DFT results

cubic H₇Mn₄ (space group P-43m); Boltzmann equation in r²SCAN+rVV10; share of the lattice thermal conductivity that is tunnelling between modes at 300 K by the Boltzmann equation in r2SCAN 1.00 %; mean width of the phonons, as a share of their frequency, at 300 K by the Boltzmann equation in r2SCAN 1.20 %
orthorhombic SSe₂Y₂ (space group Immm); Boltzmann equation in r²SCAN; share of the lattice thermal conductivity that is tunnelling between modes at 300 K by the Boltzmann equation in r2SCAN 1.79 %; ratio of the best direction's lattice thermal conductivity to the worst's at 300 K by the Boltzmann equation in r2SCAN 2.32; lattice thermal conductivity in its worst direction at 300 K by the Boltzmann equation in r2SCAN 4.32 W/(m K); mean width of the phonons, as a share of their frequency, at 300 K by the Boltzmann equation in r2SCAN 1.32 %; mean lattice thermal conductivity at 300 K by the Boltzmann equation in r2SCAN 7.59 W/(m K)
YP5O14 (space group Pnma); Boltzmann equation in r²SCAN; share of the lattice thermal conductivity that is tunnelling between modes at 300 K by the Boltzmann equation in r2SCAN 26.87 %; mean width of the phonons, as a share of their frequency, at 300 K by the Boltzmann equation in r2SCAN 2.20 %
B1 strontium oxide; Boltzmann equation in r²SCAN+rVV10; share of the lattice thermal conductivity that is tunnelling between modes at 300 K by the Boltzmann equation in r2SCAN 0.73 %; ratio of the best direction's lattice thermal conductivity to the worst's at 300 K by the Boltzmann equation in r2SCAN 1.00; lattice thermal conductivity in its worst direction at 300 K by the Boltzmann equation in r2SCAN 15.69 W/(m K); mean width of the phonons, as a share of their frequency, in r2SCAN with dispersion forces at 300 K 2.7 %; mean lattice thermal conductivity in r2SCAN with dispersion forces at 300 K 15.69 W/(m K); vs observed: thermal conductivity 0.12 W/(cm K) (rocksalt, 298 K)
rhombohedral La₄O₁₂Ti₃ (space group R-3); Boltzmann equation in r²SCAN; share of the lattice thermal conductivity that is tunnelling between modes at 300 K by the Boltzmann equation in r2SCAN 23.44 %; ratio of the best direction's lattice thermal conductivity to the worst's at 300 K by the Boltzmann equation in r2SCAN 1.09; lattice thermal conductivity in r2SCAN at 300 K in the worst direction 2.65 W/(m K); mean width of the phonons, as a share of their frequency, at 300 K by the Boltzmann equation in r2SCAN 3.28 %; mean lattice thermal conductivity at 300 K by the Boltzmann equation in r2SCAN 2.80 W/(m K)
lime (calcium oxide); Boltzmann equation in r²SCAN+rVV10; share of the lattice thermal conductivity that is tunnelling between modes at 300 K by the Boltzmann equation in r2SCAN 0.49 %; ratio of the best direction's lattice thermal conductivity to the worst's at 300 K by the Boltzmann equation in r2SCAN 1.00; lattice thermal conductivity in its worst direction at 300 K by the Boltzmann equation in r2SCAN 31.83 W/(m K); mean width of the phonons, as a share of their frequency, in r2SCAN with dispersion forces at 300 K 1.4 %; mean lattice thermal conductivity in r2SCAN with dispersion forces at 300 K 31.83 W/(m K); vs observed: thermal conductivity 13.9 W/(m K) (ceramic, pore-free)
sulvanite Cu₃NbTe₄ (space group P-43m); Boltzmann equation in r²SCAN; share of the lattice thermal conductivity that is tunnelling between modes at 300 K by the Boltzmann equation in r2SCAN 0.98 %; ratio of the best direction's lattice thermal conductivity to the worst's at 300 K by the Boltzmann equation in r2SCAN 1.00; lattice thermal conductivity in its worst direction at 300 K by the Boltzmann equation in r2SCAN 5.01 W/(m K); mean width of the phonons, as a share of their frequency, in r2SCAN at 300 K 1.1 %; mean lattice thermal conductivity in r2SCAN at 300 K 5.01 W/(m K)
lanthanum stannate pyrochlore; Boltzmann equation in r²SCAN; share of the lattice thermal conductivity that is tunnelling between modes at 300 K by the Boltzmann equation in r2SCAN 5.84 %; ratio of the best direction's lattice thermal conductivity to the worst's at 300 K by the Boltzmann equation in r2SCAN 1.00; lattice thermal conductivity in r2SCAN at 300 K in the worst direction 7.33 W/(m K); mean width of the phonons, as a share of their frequency, at 300 K by the Boltzmann equation in r2SCAN 2.06 %; mean lattice thermal conductivity at 300 K by the Boltzmann equation in r2SCAN 7.33 W/(m K)
Zn2In2S5 (space group R3m); Boltzmann equation in r²SCAN+rVV10; share of the lattice thermal conductivity that is tunnelling between modes at 300 K by the Boltzmann equation in r2SCAN 3.93 %; ratio of the best direction's lattice thermal conductivity to the worst's at 300 K by the Boltzmann equation in r2SCAN 2.26; lattice thermal conductivity in r2SCAN with dispersion forces at 300 K in the worst direction 1.88 W/(m K); mean width of the phonons, as a share of their frequency, in r2SCAN with dispersion forces at 300 K 3.8 %; mean lattice thermal conductivity at 300 K by the Boltzmann equation in r2SCAN 3.46 W/(m K)
monoclinic aluminum niobate (space group C2/m); Boltzmann equation in r²SCAN; share of the lattice thermal conductivity that is tunnelling between modes at 300 K by the Boltzmann equation in r2SCAN 2.35 %; ratio of the best direction's lattice thermal conductivity to the worst's at 300 K by the Boltzmann equation in r2SCAN 1.44; lattice thermal conductivity in its worst direction at 300 K by the Boltzmann equation in r2SCAN 14.72 W/(m K); mean width of the phonons, as a share of their frequency, in r2SCAN at 300 K 1.3 %; mean lattice thermal conductivity at 300 K by the Boltzmann equation in r2SCAN 17.06 W/(m K); vs observed: thermal conductivity 2 W/(m K) (polycrystal, 90.6% dense, 298 K, laser flash with DSC heat capacity)
ZrGe2O6 (space group P-31m); Boltzmann equation in r²SCAN; share of the lattice thermal conductivity that is tunnelling between modes at 300 K by the Boltzmann equation in r2SCAN 2.55 %; ratio of the best direction's lattice thermal conductivity to the worst's at 300 K by the Boltzmann equation in r2SCAN 1.11; lattice thermal conductivity in its worst direction at 300 K by the Boltzmann equation in r2SCAN 15.95 W/(m K); mean width of the phonons, as a share of their frequency, in r2SCAN at 300 K 1.2 %; mean lattice thermal conductivity at 300 K by the Boltzmann equation in r2SCAN 17.16 W/(m K)
tetragonal AuLa₅Te₄ (space group I4/m); Boltzmann equation in r²SCAN+rVV10; share of the lattice thermal conductivity that is tunnelling between modes at 300 K by the Boltzmann equation in r2SCAN 1.80 %; mean width of the phonons, as a share of their frequency, at 300 K by the Boltzmann equation in r2SCAN 0.66 %
Hg2CdTe2S (space group Cmc21); Boltzmann equation in r²SCAN+rVV10; share of the lattice thermal conductivity that is tunnelling between modes at 300 K by the Boltzmann equation in r2SCAN 19.77 %; ratio of the best direction's lattice thermal conductivity to the worst's at 300 K by the Boltzmann equation in r2SCAN 1.27; lattice thermal conductivity in its worst direction at 300 K by the Boltzmann equation in r2SCAN 0.40 W/(m K); mean width of the phonons, as a share of their frequency, at 300 K by the Boltzmann equation in r2SCAN 7.17 %; mean lattice thermal conductivity in r2SCAN with dispersion forces at 300 K 0.449 W/(m K)
rhombohedral lutetium carbodiimide (space group R-3c); Boltzmann equation in r²SCAN; share of the lattice thermal conductivity that is tunnelling between modes at 300 K by the Boltzmann equation in r2SCAN 8.90 %; ratio of the lattice thermal conductivity in r2SCAN at 300 K in the best direction to that in the worst 1.68; lattice thermal conductivity in r2SCAN at 300 K in the worst direction 2.82 W/(m K); mean width of the phonons, as a share of their frequency, in r2SCAN at 300 K 2.7 %; mean lattice thermal conductivity at 300 K by the Boltzmann equation in r2SCAN 3.46 W/(m K)
chalcopyrite copper gallium telluride (space group I-42d); Boltzmann equation in r²SCAN; share of the lattice thermal conductivity that is tunnelling between modes at 300 K by the Boltzmann equation in r2SCAN 1.30 %; ratio of the best direction's lattice thermal conductivity to the worst's at 300 K by the Boltzmann equation in r2SCAN 1.00; lattice thermal conductivity in r2SCAN at 300 K in the worst direction 11.82 W/(m K); mean width of the phonons, as a share of their frequency, at 300 K by the Boltzmann equation in r2SCAN 1.00 %; mean lattice thermal conductivity at 300 K by the Boltzmann equation in r2SCAN 11.83 W/(m K); vs observed: thermal conductivity 8 W/(m K) (polycrystal, 295 K, laser flash with Dulong-Petit heat capacity)
In5SnSb3Te (space group P1); Boltzmann equation in r²SCAN+rVV10; share of the lattice thermal conductivity that is tunnelling between modes at 300 K by the Boltzmann equation in r2SCAN 1.87 %; mean width of the phonons, as a share of their frequency, in r2SCAN with dispersion forces at 300 K 1.4 %
trigonal AlGaN₂ (space group P3m1); Boltzmann equation in r²SCAN; share of the lattice thermal conductivity that is tunnelling between modes at 300 K by the Boltzmann equation in r2SCAN 0.00 %; ratio of the best direction's lattice thermal conductivity to the worst's at 300 K by the Boltzmann equation in r2SCAN 1.60; lattice thermal conductivity in its worst direction at 300 K by the Boltzmann equation in r2SCAN 133.16 W/(m K); mean width of the phonons, as a share of their frequency, at 300 K by the Boltzmann equation in r2SCAN 0.30 %; mean lattice thermal conductivity at 300 K by the Boltzmann equation in r2SCAN 186.63 W/(m K); mean lattice thermal conductivity in r2SCAN at 300 K in grains of 20 nm 19.6 W/(m K)
tetragonal Ag₂BeGeO₄ (space group I-4); Boltzmann equation in r²SCAN; share of the lattice thermal conductivity that is tunnelling between modes at 300 K by the Boltzmann equation in r2SCAN 15.73 %; ratio of the best direction's lattice thermal conductivity to the worst's at 300 K by the Boltzmann equation in r2SCAN 1.49; lattice thermal conductivity in its worst direction at 300 K by the Boltzmann equation in r2SCAN 1.31 W/(m K); mean width of the phonons, as a share of their frequency, at 300 K by the Boltzmann equation in r2SCAN 4.18 %; mean lattice thermal conductivity at 300 K by the Boltzmann equation in r2SCAN 1.73 W/(m K)
chalcopyrite silver gallium sulfide (space group I-42d); Boltzmann equation in r²SCAN+rVV10; share of the lattice thermal conductivity that is tunnelling between modes at 300 K by the Boltzmann equation in r2SCAN 14.00 %; ratio of the best direction's lattice thermal conductivity to the worst's at 300 K by the Boltzmann equation in r2SCAN 1.14; lattice thermal conductivity in its worst direction at 300 K by the Boltzmann equation in r2SCAN 0.85 W/(m K); mean width of the phonons, as a share of their frequency, at 300 K by the Boltzmann equation in r2SCAN 3.50 %; mean lattice thermal conductivity in r2SCAN with dispersion forces at 300 K 0.90 W/(m K); vs observed: thermal conductivity 1.5 W/(m K) (chalcopyrite)
tetragonal Ca₃Ga₂GeO₁₂Sn₂ (space group I4₁/acd); Boltzmann equation in r²SCAN; share of the lattice thermal conductivity that is tunnelling between modes at 300 K by the Boltzmann equation in r2SCAN 12.51 %; mean width of the phonons, as a share of their frequency, at 300 K by the Boltzmann equation in r2SCAN 1.29 %
tetragonal zirconium silicate (space group I4₁/amd); Boltzmann equation in r²SCAN; share of the lattice thermal conductivity that is tunnelling between modes at 300 K by the Boltzmann equation in r2SCAN 1.66 %; ratio of the best direction's lattice thermal conductivity to the worst's at 300 K by the Boltzmann equation in r2SCAN 1.20; lattice thermal conductivity in its worst direction at 300 K by the Boltzmann equation in r2SCAN 20.20 W/(m K); mean width of the phonons, as a share of their frequency, in r2SCAN at 300 K 0.9 %; mean lattice thermal conductivity in r2SCAN at 300 K 21.52 W/(m K); vs observed: thermal conductivity 5.02 W/(m K) (zircon, ceramic, 298 K)
TiFeCoAl (space group F-43m); Boltzmann equation in r²SCAN; share of the lattice thermal conductivity that is tunnelling between modes at 300 K by the Boltzmann equation in r2SCAN 0.18 %; ratio of the best direction's lattice thermal conductivity to the worst's at 300 K by the Boltzmann equation in r2SCAN 1.00; lattice thermal conductivity in its worst direction at 300 K by the Boltzmann equation in r2SCAN 71.99 W/(m K); mean width of the phonons, as a share of their frequency, in r2SCAN at 300 K 0.2 %; mean lattice thermal conductivity in r2SCAN at 300 K 71.99 W/(m K)
Zn2SiO4-III (space group Pnma); Boltzmann equation in r²SCAN; share of the lattice thermal conductivity that is tunnelling between modes at 300 K by the Boltzmann equation in r2SCAN 1.89 %; ratio of the best direction's lattice thermal conductivity to the worst's at 300 K by the Boltzmann equation in r2SCAN 1.46; lattice thermal conductivity in its worst direction at 300 K by the Boltzmann equation in r2SCAN 8.86 W/(m K); mean width of the phonons, as a share of their frequency, at 300 K by the Boltzmann equation in r2SCAN 1.25 %; mean lattice thermal conductivity at 300 K by the Boltzmann equation in r2SCAN 11.54 W/(m K); mean lattice thermal conductivity in r2SCAN at 300 K in grains of 20 nm 2.83 W/(m K)
orthorhombic inverse perovskite OSiSr₃; Boltzmann equation in r²SCAN+rVV10; share of the lattice thermal conductivity that is tunnelling between modes at 300 K by the Boltzmann equation in r2SCAN 11.89 %; ratio of the best direction's lattice thermal conductivity to the worst's at 300 K by the Boltzmann equation in r2SCAN 1.05; lattice thermal conductivity in its worst direction at 300 K by the Boltzmann equation in r2SCAN 2.72 W/(m K); mean width of the phonons, as a share of their frequency, at 300 K by the Boltzmann equation in r2SCAN 2.68 %; mean lattice thermal conductivity in r2SCAN with dispersion forces at 300 K 2.79 W/(m K)